Computed values

With r²SCAN+rVV10, we obtain for CeAg₃Te₃ (R-3) a V/N of 28 A^3/atom. With r²SCAN+rVV10, we obtain for C₁₂H₁₄N₁₀O (P-1) a V/N of 9 A^3/atom. Calculations on Y₃InO₆ (R-3) with r2SCAN yield a V/N of 14 A^3/atom. With r²SCAN+rVV10, we obtain for PdC₁₀N₂H₁₀Cl₂ (P-1) a V/N of 11 A^3/atom. In experiments on it, the volume is 11.40 Å³/atom (150 K, diffraction). Calculations on La3PtCu3 (Imm2) with r2SCAN yield a V/N of 24 A^3/atom. With r2SCAN, we obtain for ErPtSn (P-62m) a V/N of 21 A^3/atom. With r²SCAN+U+rVV10, we obtain for Cs₂CrCl₄ (Cmce) a V/N of 31 A^3/atom. Calculations on Mg6PdGa (I4/mmm) with r2SCAN yield a V/N of 20 A^3/atom.